Calculated properties

| Formula | Space group | Case | Functional | Remark | Result | experiment |
|---|---|---|---|---|---|---|
| Au₃AgY₄Te₂ | Imm2 | - | DFT-HSE06 | - | density of states N(E) averaged over approximately E_F ± 0.4 eV 0.609 states/eV per atom; mixing energy relative to Y₂Ag₂Te and Y₂Au₂Te in the P6̄m2 structure -8.192 meV atom⁻¹ | - |
| GeSnS2Se2 | Cm | - | GAM | doubtful: it includes the strain energy of another functional's geometry | enthalpy of formation -0.06 eV atom⁻¹ | - |
| Hg₃CdRh₂ | Cmmm | +3% uniaxial strain along [010] | DFT-HSE06 | - | mean atomic volume 18.1 Å3/atom | - |
| TaBiBa₄O₈ | Cmmm | - | DFT-PBEsol | - | lowest Γ-point phonon frequency excluding acoustic modes (imaginary reported as negative) -109.5 cm^-1; direction-averaged optical dielectric constant 5.010; long-wavelength index of refraction (isotropic average) 2.238 | - |
| PtCo₅ | Cmmm | - | DFT-r2SCAN | - | bulk modulus B_0 209 GPa | - |
| Pb2Sn2Se3Te | Cm | - | DFT-PBEsol | - | elastic Debye temperature θ_D 212.5 K | - |
| YSc₂N₃ | Cmcm | - | DFT-r2SCAN | without LO-TO splitting | highest Γ-point phonon frequency 595 cm^-1 | - |
| BN | P6̄m2 | +1.5% uniaxial strain along [0001], other dimensions held | DFT (LDA) | without LO-TO splitting | highest Γ-point phonon frequency 1382 cm^-1 | unstrained BN (hexagonal, AA' stacking, P63/mmc): highest zone-centre phonon 1367 cm⁻¹ (infrared spectroscopy) |
| Pb₃TeO₄I₂ | Amm2 | - | DFT-r2SCAN | doubtful | hole effective mass m_h* harmonically averaged over directions 0.839 mₑ | - |
| Cs3Au3P2 | R-3m | - | v2-sregTM | - | calculated minimum direct band gap 1.333 eV | - |
| Ga₅AsSb₄ | Imm2 | - | DFT-PBEsol | - | elastic Debye temperature θ_D 266.1 K | - |
| NbSc₂LiO₆ | R3 | - | TASK | - | electron effective mass m* 2.75 mₑ | - |
| InAl2N3 | P-3m1 | at 6 GPa | DFT-r2SCAN | - | mean atomic volume 9.5 Å3/atom | - |
| In₂LiNaO₄ | I4̄ | - | MACE-MPA-0 (machine-learned potential) | - | mean atomic volume 15.0 Å3/atom | - |
| NbV₂C₂ | C2/c | - | DFT-PBEsol | - | mean atomic volume 11.0 Å3/atom | - |
| CdKP | P6₃/mmc | - | DFT-r2SCAN | doubtful | phonon thermal conductivity κ_ph in the plane normal to c at 300 K 3.867 W/m·K | - |